Within r²SCAN+rVV10, cubic Ir$_{3}$Sn$_{7}$ intermetallic (space group Im$\bar{3}$m) is found to have a density of 11.28 g cm⁻³, a formation energy with respect to competing phases of 6 meV atom⁻¹, a cohesive energy E$_{c}$ of 4.99 eV atom⁻¹ and a DOS at the Fermi level of 0.07 per eV per atom.

Within r²SCAN+rVV10, cubic CrSeI (space group F$\bar{4}$3m) is found to have a largest site-resolved magnetic moment of 2.98 Bohr magnetons, a magnetic polarization J of 0.43 T and an energy gain of the FM state over the most stable alternative spin configuration of 2.9 meV per magnetic atom.

Within DFT-r2SCAN, cubic calcium hafnium manganese hydride CaHfMnH$_{6}$ (space group F$\bar{4}$3m) is found to have a magnetization M of 0.1 μ_B/atom.

Within DFT-r2SCAN, tetragonal thallium lanthanum molybdenum oxide TlLaMo$_{2}$O$_{8}$ (space group P4/nnc) is found to have a magnetization M of 0.0 μ_B/atom.

Within DFT-PBEsol, tetragonal barium rhodium silicide BaRh$_{2}$Si$_{2}$ (space group I4/mmm) is found to have a formation energy from the elements of -0.9 eV atom⁻¹.

Within DFT-HSE06, hexagonal strontium telluride (space group P6$_{3}$/mmc) is found to have a computed bandgap of 2.6 eV. Experimentally, SrTe (Fm-3m) has a smallest direct gap of 3.6 eV (optical spectroscopy).

tetragonal AgInSiTe$_{4}$ (space group I$\bar{4}$) was studied in DFT-r2SCAN, where its formation energy from the elements equals -0.3 eV atom⁻¹.

MnP-type nickel monosilicide (space group Pnma) was studied in DFT-r2SCAN, where its ρ(300 K) equals 9 micro-ohm cm. Experiment gives it a resistivity of 10.5 μΩ cm (298 K).

ThGeSe (space group Imm2) was studied in r²SCAN+rVV10, where its formation energy from the elements equals -1.5 eV atom⁻¹.

Within r²SCAN+rVV10, Cs2LuAuI6 (space group Fm-3m) is found to have an effective mass of electrons of 0.21 m_e.

Within DD-r²SCANH with spin-orbit coupling, Dion–Jacobson layered perovskite CsBa$_{2}$Nb$_{3}$O$_{10}$ is found to have a computed bandgap of 3.6 eV. Experiment gives CsBa2Nb3O10 (P4/mmm) a band gap of 3.25 eV (powder, diffuse reflectance).

Within DFT-PBE, rhombohedral Y$_{2}$Pt$_{3}$Ga intermetallic (space group R$\bar{3}$m) is found to have a density of 12.22 g cm⁻³, a formation energy with respect to competing phases of 47 meV atom⁻¹, a cohesive energy E$_{c}$ of 5.69 eV atom⁻¹ and a DOS at the Fermi level of 0.51 per eV per atom.

SrPdH3 (space group Pm-3m) was studied in PBEsol, quasi-harmonic to first order, where its α$_{L}$ (directional mean, 300 K, PBEsol) equals 14.5 10⁻⁶/K, its average linear thermal expansion coefficient from 300 to 1000 K calculated with PBEsol equals 20.4 10⁻⁶/K and its average Grüneisen parameter at 300 K (PBEsol) equals 1.62.

orthorhombic antimony trioxide (space group Pnma) was studied in DFT-HSE06, where its formation energy from the elements equals -1.3 eV atom⁻¹. Experimentally, Sb4O6 (phase not stated) has a formation enthalpy of -344 kcal/mol, or -1.49 eV/atom (298 K).

Within DFT-r2SCAN, orthorhombic rubidium zirconium selenide Rb$_{2}$ZrSe$_{3}$ (space group Cmcm) is found to have a high-frequency dielectric constant of 4.58.

orthorhombic Pt$_{3}$SeSBr$_{2}$ (space group Imm2) was studied in DFT-HSE06, where its computed minimum direct band gap equals 1.98 eV.

Within r²SCAN+rVV10, Hg3Nb2O2F8 (space group Cm) is found to have a computed Kane energy E$_{P}$ of the lowest direct interband transition of 3.31 eV.

Within DFT-r2SCAN, reidite-type hafnium silicate is found to have a conduction-band density of states effective mass of 16.28 m_e, a smallest principal value of the conduction-band effective mass tensor of 4.06 m_e, an effective electron mass m$_{n}$* in the direction of largest mass of 14.55 m_e, an energy of the next band above the CBM at the same k-point, relative to the CBM of 0.24 eV, a density of states effective mass of holes m$_{dh}$ of 6.03 m_e and a hole effective mass in the lightest direction of 1.67 m_e.

Within DD-r²SCANH with spin-orbit coupling, rhombohedral zinc titanium tungsten oxide ZnTiWO$_{6}$ (space group R3) is found to have an E$_{g}$^dir − E$_{g}$ (DD-r2SCANH) of 0.07 eV.

monoclinic silver beryllium chloride Ag$_{2}$BeCl$_{6}$ (space group C2) was studied in r²SCAN+rVV10, where its formation energy from the elements equals -0.9 eV atom⁻¹.

Within r²SCAN+rVV10, cubic Na$_{3}$BF$_{6}$ (space group Fm$\bar{3}$m) is found to have a frequency of the softest optical mode at the Brillouin-zone center of -117 1/cm and a highest zone-centre phonon wavenumber with the longitudinal-optical (LO) correction of 747 1/cm.

orthorhombic potassium copper oxide KCuO (space group Pnma) was studied in a calculation of effective masses (r²SCAN on HSE06's structure, without spin-orbit coupling), where its average hole effective mass (r2SCAN) equals 1.00 m_e, its conduction-band density of states effective mass equals 3.08 m_e, its smallest principal value of the conduction-band effective mass tensor equals 0.76 m_e, its effective electron mass m$_{n}$* in the direction of largest mass equals 3.20 m_e, its energy of the next band above the CBM at the same k-point, relative to the CBM equals 0.48 eV and its density of states effective mass of holes m$_{dh}$ equals 10.17 m_e.

orthorhombic Nb$_{2}$BN (space group Cmcm) was studied in r²SCAN, fully quasi-harmonic, where its mean linear thermal expansion coefficient at 300 K within the full quasi-harmonic approximation (r2SCAN) equals 6.1 10⁻⁶/K.

orthorhombic KBa$_{4}$Zn$_{2}$Al$_{3}$Bi (space group Amm2) was studied in DFT-r2SCAN, where its magnetization M equals 0.0 μ_B/atom.